Q: What does r2SCAN+rVV10 give for tetragonal tungsten(VI) oxytetrachloride (space group I4) (-1% biaxial strain in the (001) plane)?
A: The lowest optical phonon at the zone centre (negative if imaginary) is 91.09 cm⁻¹.

Q: What does PBEsol give for monoclinic Sc4GeO8 (space group C2/m)?
A: The lowest optical phonon at the zone centre (negative if imaginary) is 102.0 cm⁻¹, the mean electronic relative permittivity is 4.442 and the long-wavelength refractive index (mean over directions) is 2.107.

Task: estimate the PBEsol result for 3R-copper indium oxide.
Answer: lowest optical phonon at the zone centre (negative if imaginary) 125.2 cm⁻¹

Task: estimate the r2SCAN result for Ti2PtNiGe2 (space group R3m).
Answer: lowest optical phonon at the zone centre (negative if imaginary) 111.4 cm⁻¹

Task: estimate the PET-OMat-S (machine-learned potential) result for tetragonal BaFe2PAs (space group I4mm) (-1.5% uniaxial strain along [100]).
Answer: lowest optical phonon at the zone centre (negative if imaginary) 88.97 cm⁻¹

Q: What does HSE06 give for MoNiGa (space group I4mm)?
A: The lowest optical phonon at the zone centre (negative if imaginary) is 157.1 cm⁻¹.

Task: estimate the r2SCAN result for rhombohedral ordered In0.6Al0.4As0.2Sb0.8 (space group R3m) (-1.5% biaxial strain in the (0001) plane).
Answer: lowest optical phonon at the zone centre (negative if imaginary) 28.48 cm⁻¹

Q: What does HSE06 give for tetragonal FeAlGe (space group P4/nmm) (+2.25% shear strain between [110] and [001])?
A: The lowest optical phonon at the zone centre (negative if imaginary) is 152.5 cm⁻¹.

Task: estimate the EAM (force field) result for monoclinic Zr2CuPdAl2 (space group C2/m).
Answer: lowest optical phonon at the zone centre (negative if imaginary) 41.50 cm⁻¹

Q: What does PET-OMat-S (machine-learned potential) give for hexagonal Ni3Ge (space group P6_3/mmc) (-1.2% uniaxial strain along [1-100])?
A: The lowest optical phonon at the zone centre (negative if imaginary) is 52.65 cm⁻¹.

Task: estimate the PET-MAD-S 1.6 (machine-learned potential) result for cubic Fr2PdH6 (space group Fm-3m).
Answer: lowest optical phonon at the zone centre (negative if imaginary) 48.40 cm⁻¹

Q: What does r2SCAN give for monoclinic RbTaSCl4 (space group C2)?
A: The lowest optical phonon at the zone centre (negative if imaginary) is 45.24 cm⁻¹, the mean electronic relative permittivity is 3.223 and the long-wavelength refractive index (mean over directions) is 1.795.

Q: What does rev-vdW-DF2 give for lonsdaleite (carbon) (started as lonsdaleite)?
A: The lowest optical phonon at the zone centre (negative if imaginary) is 523.4 cm⁻¹, the mean lattice thermal conductivity at 300 K is 1691 W/(m K), the lattice thermal conductivity across the c axis at 300 K is 1732 W/(m K), the lattice thermal conductivity along the c axis at 300 K is 1609 W/(m K) and the mean lattice thermal conductivity at 300 K with a single isotope of each element is 2156 W/(m K).
When C (Fd-3m) is measured, the thermal conductivity is 2200 W/(m K) (300 K). When C (graphite, P63/mmc) is measured, the thermal conductivity is 2000 W/(m K) (in the basal plane, 300 K) and the thermal conductivity is 0.06 W/(cm K) (along c, 300 K, highest reported value).

Q: What does PET-OMat-S (machine-learned potential) give for Cr8Al3C (space group P422)?
A: The lowest optical phonon at the zone centre (negative if imaginary) is 60.00 cm⁻¹.

Task: estimate the PET-OMAD-S (machine-learned potential) result for tetragonal ordered Ta4Al0.5Ga0.5Ge (space group P422).
Answer: lowest optical phonon at the zone centre (negative if imaginary) 87.43 cm⁻¹

Q: What does SevenNet-0 (machine-learned potential) give for orthorhombic Ga2BiAsO8 (space group Cmmm)?
A: The lowest optical phonon at the zone centre (negative if imaginary) is 87.88 cm⁻¹.

Task: estimate the r2SCAN+D3(BJ) result for orthorhombic InAlTe3 (space group Cmc2_1).
Answer: lowest optical phonon at the zone centre (negative if imaginary) 25.72 cm⁻¹

Task: estimate the MACE-MPA-0 (machine-learned potential) result for monoclinic PdCu2 (space group C2/m) (-1.2% uniaxial strain along [100]).
Answer: lowest optical phonon at the zone centre (negative if imaginary) 100.2 cm⁻¹

Task: estimate the r2SCAN result for tetragonal LaScGa2 (space group P4/mmm) (+0.5% uniaxial strain along [001]).
Answer: lowest optical phonon at the zone centre (negative if imaginary) 82.84 cm⁻¹

Task: estimate the PET-MAD-S 1.6 (machine-learned potential) result for rhombohedral Ag3AuSe2 (space group R32).
Answer: lowest optical phonon at the zone centre (negative if imaginary) 49.60 cm⁻¹

Task: estimate the r2SCAN result for tetragonal Rb3AuCl2 (space group I4/mmm).
Answer: lowest optical phonon at the zone centre (negative if imaginary) 22.36 cm⁻¹

Q: What does r2SCAN give for orthorhombic ordered GaAs0.4Sb0.6 (space group Imm2) (on the lattice of Al5As2Sb3)?
A: The lowest optical phonon at the zone centre (negative if imaginary) is 53.15 cm⁻¹.

Task: estimate the r2SCAN result for HgZn3S2Te2 (space group R3m).
Answer: lowest optical phonon at the zone centre (negative if imaginary) 18.97 cm⁻¹

Q: What does SG4 give for orthorhombic La3In2 (space group Immm)?
A: The lowest optical phonon at the zone centre (negative if imaginary) is 19.84 cm⁻¹.